Simulation summary

monoclinic NaDyO₂ (C2/c) was studied in r2SCAN, where its shear elastic modulus equals 66 GPa and its elastic modulus (E) equals 163 GPa. InAsSe (Pm) was studied in r²SCAN+rVV10, where its ρ equals 4.89 g/cm3, its energy above the lowest-energy combination of other phases equals 71 meV atom⁻¹ and its E_coh equals 3.19 eV/atom. Sr2Cu2O5 (Pbam) was studied in r2SCAN, where its mean atomic volume equals 12.3 Å³ per atom. Within r2SCAN, the (101̄3) surface of hexagonal MnCuGa (P6₃/mmc) is found to have a work function of 4.18 eV. tetragonal Cu₃GaTe₄ (I4̄2m) (temperature: 300, grain: 20) was studied in r²SCAN+rVV10 (remark: without scattering by electrons; metallic, and in good metals electrons carry most of the heat; the lattice part leaves out scattering by electrons, so may be too high), where its phonon thermal conductivity κ_ph in the direction where it is highest, from the Boltzmann equation with r2SCAN at 300 K equals 12.70 W m-1 K-1, its directionally averaged lattice thermal conductivity κ_l at 300 K for a monoisotopic composition (Peierls–Boltzmann equation, r2SCAN) equals 12.83 W m-1 K-1, its lattice thermal conductivity along the a axis at 300 K from the Boltzmann transport equation with r2SCAN equals 12.70 W m-1 K-1, its lattice thermal conductivity along the b axis at 300 K (BTE, r2SCAN) equals 12.70 W m-1 K-1 and its c-axis phonon thermal conductivity κ_ph at T = 300 K (Boltzmann transport equation, r²SCAN meta-GGA) equals 12.33 W m-1 K-1. The (001) surface of tetragonal MgCdGe₂P₄ (I4̄) was studied in r2SCAN (remark: may be polar), where its γ_surf equals 0.91 J m⁻². orthorhombic YSc₂Sb (Cmcm) was studied in r2SCAN, where its mean atomic volume equals 25.6 Å³ per atom. Within r²SCAN+rVV10, tetragonal AgAlCl₄ (I4̄) is found to have a mean atomic volume of 26.5 Å³ per atom. Zn5Te4S (R3m) was studied in r2SCAN, where its formation energy from the elements equals -0.60 eV/atom. tetragonal KAlTe₂ (I4/mcm) was studied in r2SCAN, where its fraction of the positive contribution to thermal expansion canceled by modes with negative Grüneisen parameters at 300 K (r2SCAN) equals 0.00 %. triclinic Sr₄ZrN₄ (P1̄) was studied in perturbation theory (r²SCAN), where its ion-clamped dielectric constant passed to AMSET equals 5.7. monoclinic NaBiO₂ (C2/c) was studied in HSE06, where its calculated bandgap energy equals 2.00 eV. orthorhombic Cs₂SnP₂ (Ibam) was studied in HSE06, where its calculated bandgap energy equals 2.09 eV. triclinic Sr₂La₂MgZr₃O₁₂ (P1) (temperature: 300) was studied in Boltzmann equation in the hybrid HSE06, where its mean phonon thermal conductivity at 300 K from Boltzmann transport with the HSE06 hybrid functional equals 3.01 W m-1 K-1, its lattice thermal conductivity along the least conductive direction at 300 K (BTE, HSE06) equals 2.72 W m-1 K-1, its highest-to-lowest directional ratio of lattice thermal conductivity κ_l at 300 K obtained by solving the BTE with HSE06 equals 1.17, its HSE06 mean relative line width of the phonon modes at 300 K from the Peierls-Boltzmann equation equals 3.14 % and its coherence fraction κ_C/κ_L at 300 K (HSE06, BTE) equals 19.15 %. tetragonal Pb₂ZrTiO₆ (P4mm) was studied in r²SCANh, where its low-frequency dielectric constant equals 112.6. Measurements on PbZr0.5Ti0.5O3 (tetragonal perovskite, mainly c-axis oriented, slight rhombohedral content, P4mm) find a static permittivity of 250 (film, along c, 300 K, LCR meter). Within r²SCAN+U, tetragonal Mg₃₀NbVO₃₂ (P4/mmm) is found to have a site magnetic moment (max.) of 2.23 μ_B, a μ_0M_s of 0.00 T and an energy of the lowest non-ferromagnetic order relative to the ferromagnetic state of -4 meV per magnetic atom.